Calculated properties

SiC in P63/mmc
functional: DFT (PBEsol)
mean atomic volume: 8 Å³/atom
experimental value: SiC (24-layer polytype, R3m): volume 10.37 Å³/atom (diffraction)

antifluorite lithium sulfide in Fm-3m, no. 225, -1% biaxial strain in the (001) plane
functional: DFT (PBEsol)
mean atomic volume: 15 Å³/atom
experimental value: unstrained Li2S (Fm-3m): volume 15.62 Å³/atom (diffraction)

monoclinic SnSi<sub>3</sub>CGe<sub>3</sub> in Cm, no. 8, +1% uniaxial strain along [100]
functional: GFN1-xTB (tight binding)
mean atomic volume: 20 Å³/atom

rock-salt CrN in Fm-3m
functional: DFT (PBE)
remark: not the ground state; doubtful
mean atomic volume: 9 Å³/atom
experimental value: volume 8.92 Å³/atom (diffraction)

trigonal Mn<sub>3</sub>Ni<sub>6</sub>InGa<sub>2</sub> in P-3m1, no. 164, +2.4% biaxial strain in the (0001) plane
functional: DFT (PBE)
mean atomic volume: 13 Å³/atom

cubic cesium thallium trichloride (CsTlCl<sub>3</sub>) in Fm-3m, no. 225
functional: r2SCAN meta-GGA
mean atomic volume: 35 Å³/atom

tetragonal La<sub>3</sub>Ti<sub>2</sub>AlO<sub>9</sub> in P4/mmm, no. 123, +1% biaxial strain in the (100) plane
functional: PET-MAD-S 1.6 (machine-learned potential)
mean atomic volume: 12 Å³/atom

gamma-TiCu, -1% biaxial strain in the (100) plane
functional: EAM (force field)
mean atomic volume: 15 Å³/atom
experimental value: unstrained TiCu (P4/nmm): volume 14.22 Å³/atom (diffraction)

TaTiSi2 in R-3m
functional: MACE-MPA-0 (machine-learned potential)
mean atomic volume: 16 Å³/atom

hexagonal indium nitride
functional: DFT-LDA
mean atomic volume: 15 Å³/atom
experimental value: volume 15.39 Å³/atom (diffraction)

tetragonal Mo<sub>5</sub>Al<sub>3</sub> in I4/mcm, no. 140
functional: PET-OMat-S (machine-learned potential)
mean atomic volume: 15 Å³/atom

AgBiO2 in P4mm
functional: optB88-vdW
mean atomic volume: 16 Å³/atom